[HSE06] CsRbPdSe2 in No. 44: computed minimum direct energy gap = 2.432 eV
[HISS] YTaN2O in No. 26, (010) facet, 10.9 Å film: computed minimum direct energy gap = 3.508 eV; vs expt.: bulk YTaN2O (alloy, Pnma): band gap = 2.1 eV (diffuse reflectance)
[HISS] TlCdSbBr6 in P312, (11-20) surface, 10.7 Å film: computed minimum direct energy gap = 4.018 eV
[r2SCAN] Bi2SSe2 in No. 62, (010) facet, 6.1 Å film: computed minimum direct energy gap = 1.659 eV
[HSE06] BaAuSbSe3 in No. 11, (010) facet, 8.1 Å film: computed minimum direct energy gap = 1.815 eV
[HSE06+D3] CdZn2Se3 in P21/m, sheet, 1 layer: computed minimum direct energy gap = 3.193 eV
[HSE12s] ordered CdS0.25Se0.75 in No. 12, (010) facet, 7.9 Å film: computed minimum direct energy gap = 0.950 eV
[r2SCAN] In2S3 in No. 70, (010) facet, 10.7 Å film: computed minimum direct energy gap = 1.386 eV; vs expt.: bulk In2S3 (β, I41/amd): smallest direct gap = 2.0 eV (300 K, optical)